Simulation summary

RaSr2Cl6 (Immm); DD-r2SCANH with spin-orbit coupling; calculated E_gap 8.3 eV
TcLi3O5 (No. 2); HSE06; calculated E_gap 2.9 eV
alpha-BiB3O6; HSE06; calculated E_gap 5.2 eV; vs measured: band gap = 4.55 eV (single crystal)
Si2O7S (No. 5); r2SCAN0; calculated E_gap 8.6 eV
Zr2MoAl3 (P63/mmc); r2SCAN; calculated E_gap 0.0 eV
H6O10SrS2 (No. 167); r2SCAN+rVV10; calculated E_gap 6.7 eV
Al5Ti2Si (No. 123); PBE; calculated E_gap 0.0 eV
Cs2CO3 (No. 194); HSE06; calculated E_gap 4.9 eV
CrB-type VB; PBE; calculated E_gap 0.0 eV; vs measured: band gap = 0 eV (metallic, no gap)
RaB6 (No. 221), spin-restricted; PBE; calculated E_gap 0.2 eV
HfCrSi (Pnma), no spin; r2SCAN; calculated E_gap 0.0 eV
beta-BiKP2Se6; HSE06; calculated E_gap 2.5 eV
Cs5Rb3Sn4Cl16 (Pmc21); r2SCAN+rVV10; calculated E_gap 3.1 eV
Fe3Na5O8 (No. 96); r2SCAN; calculated E_gap 0.9 eV
SnKP (No. 186); DD-r2SCANH with spin-orbit coupling; calculated E_gap 1.8 eV
Ru2SiAs (No. 11); r2SCAN; calculated E_gap 0.0 eV
Ni4ZrLu (No. 216); r2SCAN; calculated E_gap 0.0 eV
ScMgAl4 (F-43m); r2SCAN; calculated E_gap 0.0 eV
TiScAs (No. 139); PBE; calculated E_gap 0.0 eV
Bi2LiSbO6 (No. 146); HSE06; calculated E_gap 4.3 eV
GaInSrO4 (No. 62); DD-r2SCANH with spin-orbit coupling; calculated E_gap 5.3 eV
RhAsS (No. 29), start: HSE06; GW (G0W0@HSE06); calculated E_gap 2.1 eV; vs measured: RhAsS (phase not stated): band gap = 1.2 eV
Co2P (No. 225), spin-restricted; r2SCAN; calculated E_gap 0.0 eV
HfFeP (Pnma); PBE; calculated E_gap 0.0 eV
PdRhEr2H (No. 123); r2SCAN (remark: 4f levels left out); calculated E_gap 0.0 eV
LaHSe (No. 194); DD-r2SCANH with spin-orbit coupling; calculated E_gap 3.3 eV
SiAsH (No. 198); HSE06; calculated E_gap 3.0 eV
AlLaSiO5 (No. 144); DD-r2SCANH with spin-orbit coupling; calculated E_gap 8.3 eV
Al2NiTi (No. 63); r2SCAN; calculated E_gap 0.0 eV
Li2InGaTe4 (I-4), start: r²SCAN; GW (G0W0@r2SCAN); calculated E_gap 2.8 eV
Au3K3As2 (No. 166); r2SCAN; calculated E_gap 1.3 eV
NiI4 (C2/m); r2SCAN+rVV10; calculated E_gap 0.0 eV